Computed values

In the lab, Sn (I41/amd) shows a volume of 27.06 Å³/atom (298 K, diffraction).
Task: estimate the PET-OMat-S (machine-learned potential) result for simple hexagonal tin.
Answer: volume 28.0 Å³ per atom